{"formula": "rhombohedral Ba₂LaSbO₆", "sg": "R-3", "xc": "GGA-PBE", "remark": "without LO-TO splitting", "maximum zone-center phonon frequency (no LO-TO splitting) [cm^-1]": 672}
{"formula": "pyrite-type PdSe₂", "xc": "r²SCAN", "remark": "without LO-TO splitting", "maximum zone-center phonon frequency (no LO-TO splitting) [cm^-1]": 230, "experiment": "PdSe2 (orthorhombic puckered pentagonal layered, Pbca): highest zone-centre phonon 271.5 cm⁻¹ (300 K, Raman)"}
{"formula": "t-ZrO₂", "case": "(110) in-plane biaxial strain of +2%, no out-of-plane cell relaxation", "xc": "GGA-PBEsol", "remark": "without LO-TO splitting", "maximum zone-center phonon frequency (no LO-TO splitting) [cm^-1]": 615, "experiment": "unstrained ZrO2 (tetragonal, P42/nmc): highest zone-centre phonon 648 cm⁻¹ (powder, Raman spectroscopy)"}
{"formula": "trigonal AgCuAl", "sg": "P3m1", "case": "pressurized to 6 GPa", "xc": "GGA-PBEsol", "remark": "without LO-TO splitting", "maximum zone-center phonon frequency (no LO-TO splitting) [cm^-1]": 322}
{"formula": "orthorhombic ScNbO₄", "sg": "Cmmm", "case": "uniaxially strained by +1.5% along [100]", "xc": "MACE-MPA-0 (machine-learned potential)", "remark": "without LO-TO splitting", "maximum zone-center phonon frequency (no LO-TO splitting) [cm^-1]": 725}
{"formula": "K3Au3Bi2", "sg": "P-6m2", "xc": "PET-OMat-S (machine-learned potential)", "remark": "without LO-TO splitting", "maximum zone-center phonon frequency (no LO-TO splitting) [cm^-1]": 199}
{"formula": "cubic SiO₂", "sg": "Fd-3m", "case": "-0.5% (111) biaxial strain", "xc": "PET-OMAD-S+D3(BJ) (machine-learned potential)", "remark": "without LO-TO splitting", "maximum zone-center phonon frequency (no LO-TO splitting) [cm^-1]": 1200, "experiment": "unstrained SiO2 (rutile (stishovite), P42/mnm): highest zone-centre phonon 967 cm⁻¹ (Raman scattering)"}
{"formula": "orthorhombic Ga₃As₂Sb", "sg": "Imm2", "case": "-1% (100) biaxial strain", "xc": "GGA-PBEsol", "remark": "without LO-TO splitting", "maximum zone-center phonon frequency (no LO-TO splitting) [cm^-1]": 272}
{"formula": "orthorhombic ScHO₂", "sg": "Cmc2₁", "case": "pressurized to 6 GPa", "xc": "CHGNet 0.3.0+D3(BJ) (machine-learned potential)", "remark": "without LO-TO splitting", "maximum zone-center phonon frequency (no LO-TO splitting) [cm^-1]": 2605}
{"formula": "rhombohedral InGa₃P₄", "sg": "R3m", "case": "(0001) in-plane biaxial strain of +3%, no out-of-plane cell relaxation", "xc": "GGA-PBEsol", "remark": "without LO-TO splitting", "maximum zone-center phonon frequency (no LO-TO splitting) [cm^-1]": 358}
{"formula": "cubic ZrN", "case": "-0.75% (001) biaxial strain", "xc": "GGA-PBE", "remark": "without LO-TO splitting", "maximum zone-center phonon frequency (no LO-TO splitting) [cm^-1]": 497}
{"formula": "tetragonal HfWO₄", "sg": "P4/mmm", "xc": "SevenNet-0 (machine-learned potential)", "remark": "without LO-TO splitting", "maximum zone-center phonon frequency (no LO-TO splitting) [cm^-1]": 566}
{"formula": "antifluorite K2Se", "sg": "Fm-3m", "case": "on the lattice of K2S", "xc": "vdW-DF-cx", "remark": "without LO-TO splitting", "maximum zone-center phonon frequency (no LO-TO splitting) [cm^-1]": 156}
{"formula": "trigonal GaScN₂", "sg": "P3m1", "case": "keeping the GaAlN₂ lattice", "xc": "GGA-PBEsol", "remark": "without LO-TO splitting", "maximum zone-center phonon frequency (no LO-TO splitting) [cm^-1]": 753}
{"formula": "cubic NbZn₂", "sg": "Fd-3m", "xc": "SevenNet-l3i5 (machine-learned potential)", "remark": "without LO-TO splitting", "maximum zone-center phonon frequency (no LO-TO splitting) [cm^-1]": 340}
{"formula": "tetragonal SnWO₅", "sg": "I4mm", "xc": "MACE-MPA-0 (machine-learned potential)", "remark": "without LO-TO splitting", "maximum zone-center phonon frequency (no LO-TO splitting) [cm^-1]": 929}
{"formula": "H4MgZnO4", "sg": "C2/m", "xc": "PBE+D3(BJ)", "remark": "without LO-TO splitting", "maximum zone-center phonon frequency (no LO-TO splitting) [cm^-1]": 3707}
{"formula": "hexagonal LaAl₂", "sg": "P6/mmm", "xc": "GGA-PBEsol", "remark": "without LO-TO splitting", "maximum zone-center phonon frequency (no LO-TO splitting) [cm^-1]": 334}
{"formula": "trigonal CuBiSe₂", "sg": "P3m1", "xc": "SevenNet-l3i5 (machine-learned potential)", "remark": "without LO-TO splitting", "maximum zone-center phonon frequency (no LO-TO splitting) [cm^-1]": 161}
{"formula": "beta′-AgCd", "xc": "PW91", "remark": "without LO-TO splitting", "maximum zone-center phonon frequency (no LO-TO splitting) [cm^-1]": 141}
{"formula": "tetragonal Na₂Hg", "sg": "I4/mcm", "xc": "LDA", "remark": "without LO-TO splitting", "maximum zone-center phonon frequency (no LO-TO splitting) [cm^-1]": 205}
{"formula": "wurtzite ZnO", "case": "uniaxially strained by +1.5% along [11-20]", "xc": "GGA-PBEsol", "remark": "without LO-TO splitting", "maximum zone-center phonon frequency (no LO-TO splitting) [cm^-1]": 526, "experiment": "unstrained ZnO (P63mc): highest zone-centre phonon 551.7 cm⁻¹ (single crystal, 10 K, inelastic neutron scattering)"}
{"formula": "C15 ZrV2", "sg": "Fd-3m", "xc": "GGA-PBEsol", "remark": "without LO-TO splitting", "maximum zone-center phonon frequency (no LO-TO splitting) [cm^-1]": 255}
{"formula": "rhombohedral CsLaTe₂", "sg": "R-3m", "xc": "LDA", "remark": "without LO-TO splitting", "maximum zone-center phonon frequency (no LO-TO splitting) [cm^-1]": 146}
{"formula": "rhombohedral MgZnO₂", "sg": "R-3m", "case": "under uniaxial strain of +3% in the [11-20] direction, other dimensions fixed", "xc": "r²SCAN", "remark": "without LO-TO splitting", "maximum zone-center phonon frequency (no LO-TO splitting) [cm^-1]": 614}
{"formula": "tetragonal SnZnO₂", "sg": "P4/nmm", "xc": "LDA", "remark": "without LO-TO splitting", "maximum zone-center phonon frequency (no LO-TO splitting) [cm^-1]": 604}
{"formula": "hexagonal SrIn₂As₂", "sg": "P6₃/mmc", "case": "uniaxially strained by -1.2% along [11-20]", "xc": "GGA-PBEsol", "remark": "without LO-TO splitting", "maximum zone-center phonon frequency (no LO-TO splitting) [cm^-1]": 206}
{"formula": "L10 NiFe", "case": "pressurized to 10 GPa", "xc": "EAM (force field)", "remark": "without LO-TO splitting", "maximum zone-center phonon frequency (no LO-TO splitting) [cm^-1]": 560}
{"formula": "hexagonal InGaTe₂", "sg": "P-6m2", "xc": "PET-OMAD-S+D3(BJ) (machine-learned potential)", "remark": "without LO-TO splitting", "maximum zone-center phonon frequency (no LO-TO splitting) [cm^-1]": 280}
{"formula": "Ba2ZrPbO6", "sg": "Fm-3m", "case": "at 5 GPa", "xc": "GGA-PBE", "remark": "without LO-TO splitting", "maximum zone-center phonon frequency (no LO-TO splitting) [cm^-1]": 758}
{"formula": "tetragonal CaTiO₂Te", "sg": "P4/mmm", "xc": "GGA-PBE", "remark": "without LO-TO splitting", "maximum zone-center phonon frequency (no LO-TO splitting) [cm^-1]": 356}
{"formula": "orthorhombic Ga", "sg": "Cmce", "case": "+3.6% (100) biaxial strain", "xc": "GGA-PBE", "remark": "without LO-TO splitting", "maximum zone-center phonon frequency (no LO-TO splitting) [cm^-1]": 210, "experiment": "unstrained Ga (Cmce): highest zone-centre phonon 246 cm⁻¹ (Raman scattering)"}